DFT results

Crystal, Symmetry, Functional, Volume [Å³/atom], observed
intermetallic K3Hg11, Immm, r²SCAN, 29.5, volume 27.21 Å³/atom (diffraction)
SmRh2Ga7, I4/mmm, r²SCAN, 18.1, -
K2NaFeO2, Ibam, r²SCAN, 17.9, -
cesium strontium lead iodide (Cs2SrPbI6), P4/mmm, HSEsol, 50.3, -
lead copper oxide (PbCu2O4), I4_1/a, r2SCANh, 10.8, -
CaTi2O2(AsO4)2, Fdd2, r²SCAN, 12.3, -
manganese platinum oxide (MnPtO4), Cmmm, r²SCAN, 10.0, -
lithium tungsten oxide (LiWO3), Cc, r2SCAN+U, 10.3, -